Computed values

## trigonal ordered Cd$_{0.5}$Zn$_{0.5}$S (space group P3m1, no. 156), -2.4% biaxial strain parallel to (0001)
PBE results
strain normal to the (0001) plane: 1.664 %

## Ge5C (space group P-62m)
PBE results
density of states within about 0.4 eV of the Fermi level: 0.074 states/eV per atom

## tetragonal MgSnZn$_{2}$O$_{4}$ (space group P$\bar{4}$2m, no. 111)
MACE-MPA-0+D3(BJ) (machine-learned potential) results
remark: without LO-TO splitting
highest zone-center phonon frequency: 445 cm⁻¹

## hexagonal NbAs (space group P6$_{3}$/mmc, no. 194)
PBE results
elastic Debye temperature: 430.8 K
lab value: NbAs (Weyl semimetal phase, I41md): Debye temperature = 450 K (single crystal, calorimetric, thermal relaxation calorimetry)

## AlB2-type TiB$_{2}$ (space group P6/mmm, no. 191), (11$\bar{2}$0) plane strained biaxially by -3%, remaining dimensions unchanged
revPBE results
density of states within about 0.2 eV of the Fermi level: 0.112 states/eV per atom

## trigonal ordered Cd$_{0.25}$Zn$_{0.75}$S (space group P3m1, no. 156)
HSE06@PBE results
calculated smallest direct gap: 2.518 eV
lab value: Cd0.25Zn0.75S (alloy, P63mc): band gap = 3.2 eV (film, optical absorption)

## WZ GaAs, uniaxial strain ∥ [11$\bar{2}$0]: -1.5%
GFN1-xTB (tight binding) results
remark: without LO-TO splitting
highest zone-center phonon frequency: 222 cm⁻¹
lab value: GaAs (P63mc): highest zone-centre phonon = 267 cm⁻¹ (nanostructure, Raman scattering at room temperature)

## tetragonal Pb$_{2}$SnSe$_{2}$Te (space group I4mm, no. 107), -2.25% [100] uniaxial strain, lateral dimensions fixed
PBEsol results
mean distance to the nearest neighbour: 2.990 Å
shortest distance from Se to its first shell of neighbours: 2.945 Å
longest distance from Se to its first shell of neighbours: 3.199 Å

## rocksalt GeC, +3% biaxial strain parallel to (001)
PBEsol results
density of states within about 0.2 eV of the Fermi level: 0.439 states/eV per atom
mean Fermi velocity: 6.891 10⁵ m/s
energy relative to the unstrained cell: 17.41 meV/atom
mean in-plane stress, positive in tension: 9.123 GPa

## trigonal HfSi$_{3}$O$_{8}$ (space group P3m1, no. 156)
SevenNet-l3i5+D3(BJ) (machine-learned potential) results
volume: 20 Å³ per atom

## monoclinic Cr$_{4}$ZrMo$_{3}$N$_{8}$ (space group Cm, no. 8), uniaxial strain ∥ [010]: -3.6%
PBEsol results
lattice constant a: 22.21 Å
lattice constant b: 2.701 Å
lattice constant c: 4.907 Å
density: 8.081 g/cm³
mean distance to the nearest neighbour: 2.036 Å
shortest distance from Zr to its first shell of neighbours: 2.178 Å

## cubic HfRh$_{3}$ (space group Pm$\bar{3}$m, no. 221)
AM05 results
density of states within about 0.2 eV of the Fermi level: 0.883 states/eV per atom
mean Fermi velocity: 4.316 10⁵ m/s

## cubic ReNiBi (space group F$\bar{4}$3m, no. 216)
MACE-MPA-0 (machine-learned potential) results
bulk modulus: 124 GPa

## cubic CsRbSnI$_{6}$ (space group F$\bar{4}$3m, no. 216)
PBE results
remark: doubtful: the gap is so narrow that the bands may be inverted
hole mass (harmonic mean over directions): 0.974 m_e

## NbW2MoSi8 (space group P2/m), +1% biaxial strain in the (010) plane
PET-OMAD-S (machine-learned potential) results
volume: 14 Å³ per atom

## P, two-dimensional crystal, under an in-plane biaxial strain of -0.8%
PBE results
remark: without LO-TO splitting
highest zone-center phonon frequency: 466 cm⁻¹

## orthorhombic HfSiO$_{4}$ (space group Cmmm, no. 65)
GW (G0W0@PBE) results
calculated band gap: 3.9 eV
lab value: HfSiO4 (amorphous): band gap = 6.0 eV

## orthorhombic PbPd$_{2}$O$_{3}$ (space group Cmmm, no. 65), under an applied pressure of 12 GPa
r2SCAN results
lattice constant a: 4.076 Å
lattice constant b: 12.15 Å
lattice constant c: 3.143 Å
density: 9.985 g/cm³
mean distance to the nearest neighbour: 2.110 Å
shortest distance from Pb to its first shell of neighbours: 2.574 Å

## ZnHgBr4, sheet, +1.2% biaxial strain in its plane
PBE results
remark: without LO-TO splitting
highest zone-center phonon frequency: 145 cm⁻¹

## orthorhombic NbW (space group Cmmm, no. 65), under an applied pressure of 12 GPa
PBE results
longest distance from Nb to its first shell of neighbours: 2.768 Å
change in volume: -4.537 %

## trigonal WZrSSe$_{3}$ (space group P3m1, no. 156)
SevenNet-0 (machine-learned potential) results
remark: doubtful: it includes the strain energy of another functional's geometry
formation energy: -0.9 eV per atom

## monoclinic RuNiCu$_{2}$ (space group Cm, no. 8), +1% biaxial strain parallel to (100)
PET-OMat-S (machine-learned potential) results
energy relative to the unstrained cell: 2.592 meV/atom
mean in-plane stress, positive in tension: 3.282 GPa

## Cu3Au-type Ni$_{3}$In
PET-OMat-S (machine-learned potential) results
formation energy: 0.0 eV per atom
lab value: Ni3In (P63/mmc): formation enthalpy = -46.93 kJ/mol (298.15 K, experimental value quoted from Schmid)

## rhombohedral MnFe$_{2}$Si (space group R$\bar{3}$m, no. 166), +1.5% biaxial strain parallel to (11$\bar{2}$0)
PBE results
remark: doubtful
density of states within about 0.4 eV of the Fermi level: 0.749 states/eV per atom
largest spin moment on one atom: 2.587 μB
energy relative to the unstrained cell: 6.567 meV/atom
mean in-plane stress, positive in tension: 6.342 GPa